Crystal; Symmetry; Case; Theory; Remark; Result; expt.
alpha-cesium lead iodide; No. 221; -; B3LYP; -; calculated energy gap 2.37 eV; -
Fe4CrAs2; No. 136; -; DFT (PBE); -; "length of lattice vector a 6.874 Å; unit cell dimension c 3.866 Å"; -
AlB3P4; P-43m; +4.5% uniaxial strain along [111]; PW91; -; harmonic average of the effective mass of holes over crystal directions 0.315 m_e; -
CsCl-type cesium bromide; -; external pressure of 4 GPa; PET-OMAD-S (machine-learned potential); -; volume 32.2 Å^3/atom; -
Au2Na4CSe; No. 38; -; revTPSS; doubtful: it includes the strain energy of another functional's geometry; formation energy from the elements -0.10 eV per atom; -
Zn5Ga; P-6m2; -4.5% uniaxial strain along [1-100]; WC; -; uniaxial stress (tension positive) -6.887 GPa; -
InSc3N4; No. 12; -2% (001) biaxial strain; PET-MAD-S 1.6 (machine-learned potential); -; volume 11.3 Å^3/atom; -
TaWSe4; P-6m2; -; rev-vdW-DF2; -; electronic DOS in a window of about ±0.2 eV centered on the Fermi energy 0.419 states/eV per atom; -
Ti3Hf; No. 44; [100] axis strained uniaxially by +1.2%; DFT (PBEsol); -; "maximum distance from Ti to its first-shell neighbors 3.027 Å; strain averaged over the two transverse directions -0.436 %"; -
NbWMo2S8; Pmm2; -1% biaxial strain in the (010) plane; r2SCAN+D3(BJ); -; "electronic DOS in a window of about ±0.4 eV centered on the Fermi energy 0.213 states/eV per atom; strain energy 3.255 meV per atom; mean in-plane stress σ∥ (positive = tensile) -2.865 GPa"; -
sulvanite copper niobium sulfide; -; [001] axis strained uniaxially by +1%; DFT-LDA; -; lowest q = 0 optical phonon frequency ν_opt (minus sign if imaginary) 88.98 cm^-1; -
NiPdCoSi6; No. 44; [010] axis strained uniaxially by +1.6%; PBEsol+SOC; -; electronic DOS in a window of about ±0.2 eV centered on the Fermi energy 0.179 states/eV per atom; -
GaAlP2; P-4m2; at 3 GPa; r2SCAN meta-GGA; without LO-TO splitting; ω_max(Γ) 457 cm^-1; -
Ta3Hf2C5; No. 166; -; DFT (PBE); -; formation energy from the elements -0.81 eV per atom; -
PbSnGe2Se4; No. 6; -; HSE03; -; calculated energy gap 0.81 eV; -
MgSiAs2O8; No. 38; [010] axis strained uniaxially by -1%; DFT (PBEsol); -; "strain energy 1.074 meV per atom; uniaxial stress (tension positive) -2.784 GPa"; -
AlB2N3; No. 194; -; GLLB-SC; doubtful; harmonic average of the effective mass of holes over crystal directions 1.228 m_e; -
VNb4N5; No. 187; -; DFT-LDA; -; volume 10.1 Å^3/atom; -
Al6RuNi; No. 187; -; PET-OMat-S (machine-learned potential); -; "C44 44.09 GPa; Hill-averaged Poisson ratio 0.338; isotropic aggregate VP 6.471 km/s; isotropic aggregate VS 3.202 km/s; Debye characteristic temperature from elastic data 433.3 K"; -
Au2NiSn3; R-3c; -; DFT (PBEsol); -; "calculated density 10.93 g/cm³; average distance from each atom to its closest neighbor 2.704 Å; length of lattice vector a 7.245 Å; unit cell dimension c 16.22 Å; average nearest-neighbor distance at the 8-coordinate Ni site 2.713 Å"; -
GaBAsSb; R3m; -; DFT-LDA; -; "avg. Fermi velocity vF 9.618 10⁵ m/s; C11 149.2 GPa; C12 61.79 GPa; C13 29.78 GPa; C33 104.3 GPa; C44 -5.48 GPa"; -
Al4P2AsSb; No. 111; -; DFT (PBEsol); -; Debye characteristic temperature from elastic data 398.3 K; -
Cu3Au-type SnPt3; -; external pressure of 6 GPa; DFT (PBE); -; volume 16.2 Å^3/atom; SnPt3 (Pm-3m) at ambient pressure: volume 16.00 Å³/atom (diffraction)
full-Heusler Fe2CrSi; -; -; WC; -; "electronic DOS in a window of about ±0.2 eV centered on the Fermi energy 1.401 states/eV per atom; avg. Fermi velocity vF 1.050 10⁵ m/s; spin polarization P close to the Fermi level 98.34 %; largest atomic spin magnetic moment 1.341 Bohr magnetons"; -
B2 NiMn; Pm-3m; at 5 GPa; rSCAN; -; magnetic moment 2.30 μB per atom; -
alpha-tin monoxide; -; -1.5% (001) biaxial strain; PBE+D3(BJ); -; "electronic DOS in a window of about ±0.2 eV centered on the Fermi energy 0.055 states/eV per atom; strain energy 4.328 meV per atom; mean in-plane stress σ∥ (positive = tensile) -2.633 GPa"; -
ScHfN2; No. 129; -; DFT (PBE); -; calculated energy gap 0.00 eV; -
strontium aluminum tantalate; No. 123; +0.5% (001) biaxial strain; r2SCAN meta-GGA; -; "length of lattice vector a 3.952 Å; unit cell dimension c 7.785 Å; calculated density 6.545 g/cm³; average distance from each atom to its closest neighbor 2.086 Å; shortest Ta nearest-neighbour distance 1.958 Å; maximum distance from Ta to its first-shell neighbors 1.976 Å"; -
Ta2PdS4Se2; -; isolated sheet; DFT (PBEsol); -; electronic DOS in a window of about ±0.2 eV centered on the Fermi energy 0.162 states/eV per atom; -
YScAl2O6; P-3m1; -; DFT (PBE); -; formation energy from the elements -3.24 eV per atom; -
In2Ga2AlP5; R3m; at 1 GPa; SCAN; -; conduction-band effective mass 0.13 m_e; -
NbTaY6O14; No. 12; +0.75% (010) biaxial strain; SevenNet-l3i5+D3(BJ) (machine-learned potential); -; volume 13.5 Å^3/atom; -